Computed values

r2SCAN gives MnPt5P in P4/mmm, tetragonal a magnetization of 0.52 T and a Fermi-level spin polarization of 19 %. When MnPt5P (P4/mmm) is measured, the saturation moment per atom is 0.6414 μB (layered tetragonal, single crystal, in a saturating field, 2 K, magnetisation).

r2SCAN predicts that Fe3CoSi4 in R3, rhombohedral has a magnetization of 0.43 T and a Fermi-level spin polarization of -71 %.